Calculated properties

formula, space group, case, method, remark, calculated band gap [eV], expt.
orthorhombic Br1 N1 Zr1, "Pmmn, No. 59", -, PBE0@PBE, -, 3.76, -
orthorhombic As1 In4 P3, "Amm2, No. 38", -, DFT-HSE06, -, 0.87, -
rock-salt MgS, "Fm-3m, No. 225", -, PBE0, -, 4.50, -
Ag6O2ClBr, P4/mmm, -, PBE+D3(BJ), -, 0.00, -
tetragonal Ga2 Nb1 Ni9, "P4/mmm, No. 123", under biaxial strain of -1% in the (001) plane, DFT-PBE, -, 0.00, -
trigonal N6 W5 Zr1, "P-31m, No. 162", -, WC, -, 0.00, -
Li2ScInI6, Fm-3m, -, DFT-HSE06, -, 2.31, -
orthorhombic Ge1 O8 Si1 Sn2, "Cmmm, No. 65", at p = 2 GPa, HSE06@PBE, -, 3.43, -
molybdomenite (PbSeO3), -, "+1.6% biaxial strain parallel to (001), zero out-of-plane strain", HSE06@PBE, -, 3.84, unstrained PbSeO3 (P21/m): band gap = 3.17 eV
tetragonal Mg, "I4/mmm, No. 139", -, DFT (LDA), -, 0.00, "Mg (hex, P63/mmc): band gap = 0 eV (a metal, no gap)"
cubic Au1 Mn1, "Pm-3m, No. 221", in the VMn lattice, DFT-PBEsol, -, 0.00, "unstrained Au1 Mn1 (phase not stated): band gap = 0 eV (metallic, no gap)"
orthorhombic CsPbCl3, "Pnma, No. 62", in the CsPbBr3 lattice, HSE06@PBE, -, 4.14, -
trigonal Al2 Ga1 In1 N4, "P3m1, No. 156", -, HSE06@PBE, -, 2.41, -
Pb3 S8 Zr1, -, isolated sheet, PBE+rVV10L, doubtful: the gap is so narrow that the bands may be crossed or inverted, 0.04, -
orthorhombic Nb1 S4 V1, "Cmmm, No. 65", at p = 4 GPa, DFT-PBEsol, -, 0.00, -
MgZn3O4, Amm2, "+2.25% uniaxial strain along [001], other dimensions held", GW (G₀W₀@PBE), -, 2.53, "MgZn3O4 (alloy, P63mc): band gap = 3.83 eV (film, optical absorption)"